First-principles data

[r2SCAN+rVV10] trigonal AuSbTe in P3m1: calculated band-gap energy = 0.00 eV
[r2SCAN+U+rVV10] trigonal manganese(II) antimonate (MnSb2O6) in P-31m: calculated band-gap energy = 1.95 eV [measured: MnSb2O6 (P321): band gap = 1.78 eV (nanostructure, photoacoustic spectroscopy)]
[GGA-PBE] rhombohedral K5Cs5Te2Se3 in R3m: calculated band-gap energy = 1.55 eV
[HSE] LiGaSe2 in I-42d: calculated band-gap energy = 3.16 eV [measured: band gap = 3.4 eV (powder, optical band gap)]